Computed values

- LiHg2AlSe4 in #82: GGA-PBEsol (remark: without LO-TO splitting) top optical phonon 365 cm⁻¹
- BaCa2Sn4 in #71: r²SCAN (remark: without LO-TO splitting) top optical phonon 177 cm⁻¹
- Co4Pt3 in #139: MACE-MPA-0 (machine-learned potential) (remark: without LO-TO splitting) top optical phonon 228 cm⁻¹
- Sc6SnGeSe4 in C2/m: SevenNet-l3i5 (machine-learned potential) (remark: without LO-TO splitting) top optical phonon 217 cm⁻¹
- RbKZnTe in F-43m: HSE (remark: without LO-TO splitting) top optical phonon 98 cm⁻¹
- In4AlN3Sb2 in #44: MACE-MPA-0 (machine-learned potential) (remark: without LO-TO splitting) top optical phonon 551 cm⁻¹
- MgSc4Ag2Zn in #166: PET-OMat-S (machine-learned potential) (remark: without LO-TO splitting) top optical phonon 263 cm⁻¹
- Ti5Mo4Cu in #123: EAM (force field) (remark: without LO-TO splitting) top optical phonon 253 cm⁻¹
- AlMo3 in #225: EAM (force field) (remark: without LO-TO splitting) top optical phonon 270 cm⁻¹
- C2H4N2S2 in #14, at a pressure of 1 GPa: rVV10 (remark: without LO-TO splitting) top optical phonon 3084 cm⁻¹
- Pt3Al4 in #166: SevenNet-l3i5 (machine-learned potential) (remark: without LO-TO splitting) top optical phonon 331 cm⁻¹
- Hf5Ti3Cr6 in #6: PET-OMat-S (machine-learned potential) (remark: without LO-TO splitting) top optical phonon 259 cm⁻¹
- Al3NP2 in #156: PET-OMat-S (machine-learned potential) (remark: without LO-TO splitting) top optical phonon 657 cm⁻¹
- Ni2CuIn in #59: PET-OMat-S (machine-learned potential) (remark: without LO-TO splitting) top optical phonon 242 cm⁻¹
- PtAg2Sn4 in #12: PET-OMat-S (machine-learned potential) (remark: without LO-TO splitting) top optical phonon 164 cm⁻¹
- Sc4GeAsTe2 in P2/m: HSE (remark: without LO-TO splitting) top optical phonon 261 cm⁻¹
- WSiC2 in #186: PET-OMAD-S (machine-learned potential) (remark: without LO-TO splitting) top optical phonon 777 cm⁻¹
- LaLuH2O2S2 in #6: MACE-MPA-0 (machine-learned potential) (remark: without LO-TO splitting) top optical phonon 3481 cm⁻¹
- Ni7Si in #187: DFT-LDA (remark: without LO-TO splitting) top optical phonon 338 cm⁻¹
- tetragonal CsO2 in I4/mmm, -1.2% biaxial strain in the (001) plane: r²SCAN (remark: without LO-TO splitting) top optical phonon 1192 cm⁻¹ [measured: unstrained CsO2 (I4/mmm): highest zone-centre phonon = 1137 cm⁻¹ (300 K, Raman)]
- TaCuGa2 in #123: GGA-PBEsol (remark: without LO-TO splitting) top optical phonon 243 cm⁻¹
- PtCu6 in #148: PET-OMat-S (machine-learned potential) (remark: without LO-TO splitting) top optical phonon 222 cm⁻¹
- Zr2Rh2GaAl in #187: GGA-PBEsol (remark: without LO-TO splitting) top optical phonon 324 cm⁻¹
- Ag5Pt2 in #139: MACE-MPA-0 (machine-learned potential) (remark: without LO-TO splitting) top optical phonon 149 cm⁻¹